mTASK run on orthorhombic MoO2Cl2 [#26], freestanding sheet, 2 layers finished: IP = 8.70 eV
r²SCAN+D3(BJ) run on trigonal Sn2Ta2S7Se [#156] finished: mean density of states in a window of roughly ±0.4 eV centred on E_F = 0.290 states/eV per atom
HSE06 hybrid DFT run on trigonal strontium tantalum oxide SrTa2O6 [#162] finished: calculated band gap E_g = 6.10 eV [observed: SrTa2O6 (Pnma): band gap = 4.4 eV (powder, diffuse-reflection absorption spectroscopy)]
WC run on double perovskite ZrLa2MgO6, (010) slab, 11.5 Å film finished: calculated lowest direct bandgap = 3.827 eV
r2SCAN meta-GGA run on B5P2AsSb2 [R3m], (11-20) surface, 5.2 Å film finished: workfunction = 5.38 eV
DFT-LDA run on monoclinic RhSbSe4 [#12], freestanding sheet, 3 layers finished: electron affinity χ = 5.03 eV
HSE06 hybrid DFT run on orthorhombic intermetallic YNiIn2 [#63], (001) slab, 10.9 Å film finished: workfunction = 4.10 eV
HSE06 hybrid DFT run on tetragonal calcium silver tin sulfide CaAg2SnS4 [#121], (100) slab, 6.1 Å film finished: electron affinity χ = 3.56 eV
DFT-LDA run on tetragonal iron rhodium selenide FeRhSe2 [#115], freestanding sheet, 3 layers finished: mean density of states in a window of roughly ±0.2 eV centred on E_F = 0.443 states/eV per atom
r²SCAN+D3(BJ)-ATM run on tetragonal hafnium tungsten oxide HfWO4 [#109], (110) slab, 4.8 Å film finished: surface energy σ = 1.63 J m-2
r2SCAN meta-GGA run on orthorhombic barium vanadium nitride BaVN3 [#63], (100) slab, 8.5 Å film finished: mean density of states in a window of roughly ±0.2 eV centred on E_F = 0.332 states/eV per atom, spin polarization near the Fermi level = 10.52 %, maximum spin magnetic moment on a single atom = 0.901 μ_B
DFT (PBEsol) run on monoclinic copper ruthenium oxide Cu2Ru3O8 [#12], (100) slab, 4.7 Å film finished: mean density of states in a window of roughly ±0.2 eV centred on E_F = 0.687 states/eV per atom, spin polarization near the Fermi level = -26.98 %, maximum spin magnetic moment on a single atom = 0.717 μ_B
HSEsol run on Fe4Pt [I4/m] finished: mean density of states in a window of roughly ±0.4 eV centred on E_F = 0.343 states/eV per atom, spin polarization near the Fermi level = -36.57 %, maximum spin magnetic moment on a single atom = 3.147 μ_B
DFT (PBEsol) run on cubic niobium cobalt carbide NbCo3C4 [#221] finished: transverse acoustic velocity v_T in polycrystalline form = 4.339 km/s, Debye characteristic temperature from elastic data = 699.6 K
DFT-LDA run on rhombohedral Ga5In3P6As2 [#160], neutral Va_{In} defect (site 2 of 3), 48-atom cell, from the pure elements (remark: doubtful: it includes the strain energy of another functional's geometry) finished: ΔE_f = 3.71 eV
vdW-DF-cx run on tetragonal magnesium aluminum oxide MgAl2O4 [#141], Pt_{Al} defect, 1 in 8 finished: total spin moment per cell = 1 μ_B, maximum spin magnetic moment on a single atom = 0.559 μ_B
rVV10 run on trigonal Pt4VSSe9 [#156], neutral Va_{Pt} defect (site 2 of 4), 45-atom cell finished: mean density of states in a window of roughly ±0.4 eV centred on E_F = 0.489 states/eV per atom, spin polarization near the Fermi level = 31.01 %, total spin moment per cell = 4.665 μ_B, maximum spin magnetic moment on a single atom = 1.570 μ_B
HSE06 hybrid DFT run on Fe2Co5NiPd4 [Cm] finished: maximum spin magnetic moment on a single atom = 3.486 μ_B
r2SCAN meta-GGA run on tetragonal zirconium telluride Zr3Te [#123], P_{Te} defect, 1 in 8 finished: mean density of states in a window of roughly ±0.4 eV centred on E_F = 0.832 states/eV per atom
MACE-MPA-0 (machine-learned potential) run on rhombohedral potassium strontium bromide KSrBr3 [#148] finished: arithmetic mean of the Voigt and Reuss shear moduli = 5.14 GPa, VRH Young's modulus = 13.79 GPa, elastic stiffness constant C11 = 23.04 GPa, elastic stiffness constant C12 = 12.61 GPa, elastic stiffness constant C13 = 10.64 GPa, elastic stiffness constant C33 = 17.94 GPa
r²SCAN0+SOC run on monoclinic Zn6S3Se2Te [#8] finished: calculated largest gap near E_F = 2.845 eV, calculated electronic gap between occupied and empty levels = 2.845 eV
HSE06 hybrid DFT run on trigonal intermetallic ZrNi8Zn3 [#156], neutral Va_{Ni} defect (site 1 of 4), 36-atom cell finished: mean density of states in a window of roughly ±0.4 eV centred on E_F = 0.535 states/eV per atom
DFT (PBEsol) run on orthorhombic intermetallic Ag2Pd3 [#69] finished: mean density of states in a window of roughly ±0.4 eV centred on E_F = 0.940 states/eV per atom
r2SCAN meta-GGA run on rhombohedral Ti3Cr2CN4 [#160], Sn_{Ti} defect (site 3 of 3), 1 in 12 finished: mean density of states in a window of roughly ±0.4 eV centred on E_F = 0.287 states/eV per atom, spin polarization near the Fermi level = -6.33 %, total spin moment per cell = 20.15 μ_B, maximum spin magnetic moment on a single atom = 2.489 μ_B
DFT (PBEsol) run on monoclinic lithium barium strontium oxide Li4BaSrO4 [#12] (remark: doubtful) finished: Debye characteristic temperature from elastic data = 360.6 K
r²SCAN+D3(BJ) run on triclinic GaAuBrI3 [#1] finished: frequency of the lowest Γ-point optical mode (negative values denote imaginary frequencies) = 15.05 cm^-1
r²SCAN+D3(BJ) run on monoclinic AlIn2As2Sb [#8] finished: calculated largest gap near E_F = 0.348 eV, calculated electronic gap between occupied and empty levels = 0.348 eV
r²SCAN+SOC run on Mo5CuAl2 [P-4m2], neutral Cu vacancy, 32-atom cell, from the pure elements (remark: doubtful: it includes the strain energy of another functional's geometry) finished: ΔE_f = 1.42 eV
r2SCAN meta-GGA run on triclinic Pd8As2P [#2], neutral Va_{As} defect, 33-atom cell finished: average outward displacement of the defect's nearest neighbors = -0.069 Å, maximum atomic displacement in the host lattice = 0.652 Å
PBEsol+DMFT run on ZrTaCo4 [F-43m] finished: long-time d-shell moment in the paramagnet (maximum over sites) = 0.222 μ_B, max. d-shell μ_inst = 1.475 μ_B, effective mass enhancement = 1.373
HSE06 hybrid DFT run on cubic calcium palladium vanadium oxide CaPd3V4O12 [#204] finished: maximum spin magnetic moment on a single atom = 1.123 μ_B
DFT (PBEsol) run on Ca2MgRh3, (10-10) film, about 10 Å thick (on the ordered crystal's own axes), with Ba for the outermost Ca finished: mean density of states in a window of roughly ±0.2 eV centred on E_F = 0.830 states/eV per atom